First-principles data

DFT-PBE run on InAl3O6 (R3) finished: conduction-band effective mass = 0.36 m0
RPBE run on Li (Im-3m) finished: average DOS within approximately ±0.2 eV of the Fermi level = 0.480 states/eV per atom, mean Fermi velocity ⟨vF⟩ = 8.473 10⁵ m/s, VRH shear modulus G = 4.30 GPa, Hill-averaged Young's modulus = 11.65 GPa, c11 = 14.41 GPa, c12 = 12.79 GPa [experimental value: shear modulus = 4.22 GPa, Young's modulus = 11.4 GPa (β (bcc, A2)), C11 = 13.5 GPa (bcc, 298 K), C12 = 11.2 GPa (298 K, EBSD-coupled nanoindentation)]
DFT-PBE run on ordered Sn₀.₅GeSi₁.₅N₄ (No. 6), -2% uniaxial strain along [001] finished: min. optical phonon freq. at Γ (imag. as negative) = 88.45 cm⁻¹, average ε∞ = 4.979, orientationally averaged refractive index in the long-wavelength limit = 2.231
DFT (r2SCAN) run on GeSc₂Se₂Te₂ (No. 119), +2% biaxial strain in the (001) plane finished: conduction-band effective mass = 0.54 m0
DFT (LDA) run on V₅B₂Si T2 phase, +2% biaxial strain in the (001) plane finished: average DOS within approximately ±0.4 eV of the Fermi level = 0.496 states/eV per atom, strain-induced change in total energy = 14.48 meV/atom, mean in-plane stress σ∥ (positive = tensile) = 10.47 GPa
DFT-PBE run on tetragonal thallium monoselenide finished: K0 = 21 GPa [experimental value: bulk modulus = 26.8 GPa (TlSe type (TlSe I), polycrystal, 298 K, high-pressure X-ray diffraction)]
PET-OMAD-S (machine-learned potential) run on ZrWVC3 (P3m1) finished: cell volume per atom = 10.5 Å³ per atom
vdW-DF-cx run on ordered Ga₀.₅Al₀.₅BN₂ (No. 38), +1% uniaxial strain along [100] finished: cell volume per atom = 8.4 Å³ per atom